First-principles data

We ran PET-OMAD-S (machine-learned potential) on Ti2CoNiSi2 in R3m (+1% biaxial strain in the (0001) plane) and found that its volume is 14 Å³/atom.
We ran r2SCAN+D3(BJ) on SnNbHf2S8 in P2/m, #10 (uniaxial strain ∥ [001]: -1%) and found that its calculated band gap is 0.0 eV.
We ran SOGGA on Zn2NiIr2Zr3Mg in Amm2, #38 and found that its density of states within about 0.2 eV of the Fermi level is 0.680 states/eV per atom.
When CuTi2Sb3 in P-4m2 is calculated with PET-OMAD-S (machine-learned potential), the elastic constant C44 is 46.79 GPa, the Poisson's ratio (Hill average) is 0.292, the longitudinal speed of sound in a polycrystal is 4.639 km/s, the transverse speed of sound in a polycrystal is 2.515 km/s and the elastic Debye temperature is 312.3 K.
When full-Heusler Co2MnGe is calculated with SCAN, the net magnetic moment is 1.3 μB/atom. Measurements on it find a saturation moment per atom of 1.272 μB (polycrystal, saturation magnetisation from M-H loops at 5 K).
We ran PET-OMat-S (machine-learned potential) on TiPdNiAl in P-6m2 (-2% biaxial strain in the (10-10) plane) and found that its volume is 14 Å³/atom.
We ran MACE-MPA-0 (machine-learned potential) on FeSi-type chromium monosilicide (uniaxial strain ∥ [110]: -3%) and found that its volume is 12 Å³/atom. Experiment gives unstrained CrSi (P213) a volume of 12.33 Å³/atom (diffraction).
When FeNb6Sb2 in P-62m, #189 is calculated with DFT-HSE06, the volume is 18 Å³/atom.